* orthorhombic WMoO$_{6}$ [Pmn2$_{1}$, orthorhombic], two-dimensional (2D) nanosheet, 2 layers thick: rev-vdW-DF2 conduction-band effective mass 0.52 m_0
* hexagonal VNb$_{2}$N$_{3}$ [P$\bar{6}$2m, hexagonal]: DFT-r2SCAN mean atomic volume 10.1 Å^3/atom
* rhombohedral CrF$_{3}$ [R$\bar{3}$c, rhombohedral], Zn$_\text{Cr}$, doped with 25% zinc: optB88-vdW M$_{tot}$ per cell 8 μB, maximum site-projected spin moment 2.551 μB
* trigonal HfTiSSe$_{3}$ [P3m1, trigonal], As$_\text{Se}$ (site 3 of 3), sublattice concentration 1/12: PBE+D3(BJ) density of states within about 0.4 eV of the Fermi energy 0.240 states/eV per atom
* In2GaAs2Sb [P3m1], (11-20) surface, 8.6 Å film: DFT-PBEsol surface energy σ 0.42 J m-2
* cubic RbCdBr$_{3}$ [Pm$\bar{3}$m, cubic]: rev-vdW-DF2 B$_{0}$ 28 GPa
* orthorhombic SiSn(100) [Pmma, orthorhombic], 16.6-Å-thick slab passivated with hydrogen: DFT (LDA) distance between the slab's top and bottom atomic planes, not counting H 14.71 Å, shortest distance between non-H atoms 2.336 Å
* orthorhombic BaGe [Cmcm, orthorhombic], Cs$_\text{Ba}$, sublattice concentration 1/16: DFT (LDA) ΔE$_{sub}$ 1.26 eV
* WGeSi [Cmcm], (010) surface, 8.1 Å film: DFT-r2SCAN work function φ 4.40 eV
* rhombohedral SnSiGe$_{2}$(11$\bar{2}$0) [R3m, rhombohedral], 4.2-Å-thick slab passivated with hydrogen: DFT-PBE CBM depth below vacuum 3.21 eV
* CaAg4Bi2 [R-3m], (10-10) surface, 7.0 Å film: DFT-PBE surface energy σ 0.57 J m-2
* tetragonal Li$_{4}$RhH$_{4}$ [I4/m, tetragonal], O$_\text{H}$, sublattice concentration 1/16: SevenNet-l3i5 (machine-learned potential) ΔE$_{sub}$ -2.63 eV
* tetragonal LaCuSbO [P4/nmm, tetragonal]: PW91 (remark: doubtful: it relaxed to a cell whose proportions differ from the given one's by over 8%) E$_{form}$ -1.66 eV atom⁻¹
* trigonal InGaN$_{2}$ [P3m1, trigonal], neutral H$_\text{i}$, simulation box of 36 atoms: DFT-PBE calculated E$_{gap}$ (HOMO-LUMO) 0.000 eV
* ZnSiN2 [R3m]: DFT-PBE elastic stiffness coefficient c$_{13}$ 80.68 GPa, elastic stiffness coefficient c$_{33}$ 340.9 GPa, elastic stiffness coefficient c$_{44}$ 75.40 GPa
* tetragonal FeCo$_{2}$Pd [P4mm, tetragonal]: DFT-PBE density of states within about 0.2 eV of the Fermi energy 0.864 states/eV per atom, mean Fermi speed 3.345 10⁵ m/s, spin polarization near E$_{F}$ -62.34 %, maximum site-projected spin moment 2.804 μB
* monoclinic SnGe$_{2}$SiO$_{8}$ [Pm, monoclinic]: DFT-PBE mean atomic volume 10.1 Å^3/atom
* Si2CGe [Pmn21], (100) surface, 8.6 Å film: PET-OMAD-S (machine-learned potential) surface energy σ 1.24 J m-2
* cubic Si$_{4}$GeC$_{3}$ [P$\bar{4}$3m, cubic], B$_\text{Ge}$, sublattice concentration 1/4: DFT-PBE ΔE$_{sub}$ -1.99 eV
* rhombohedral GaInAsSb [R3m, rhombohedral], neutral V$_\text{In}$, 28-atom supercell, elemental reference states: DFT-PBE (remark: doubtful) E$_{f}$ 2.97 eV
* hexagonal HfC(0001) [P6$_{3}$/mmc, hexagonal], t$_{film}$ = 4.6 Å: DFT-PBEsol CBM depth below vacuum 3.13 eV
* C15 ZrCo$_{2}$ [Fd$\bar{3}$m, cubic], Nb$_\text{Zr}$, doped with 12.5% niobium: optB88-vdW density of states within about 0.4 eV of the Fermi energy 1.317 states/eV per atom
* demicheleite-(I) (BiSI), (010) surface plane, t$_{film}$ = 8.3 Å: DFT-PBE CBM depth below vacuum 3.81 eV; vs experimental value: BiSI (Pnma): electron affinity = 4.3 eV (film, nanostructure, UPS ionisation energy minus optical gap)
* ZrS$_{2}$, As$_\text{S}$ in a sheet, in-plane strain ε$_{xx}$ = ε$_{yy}$ = +1%, 12.5% As: revPBE work function φ 6.05 eV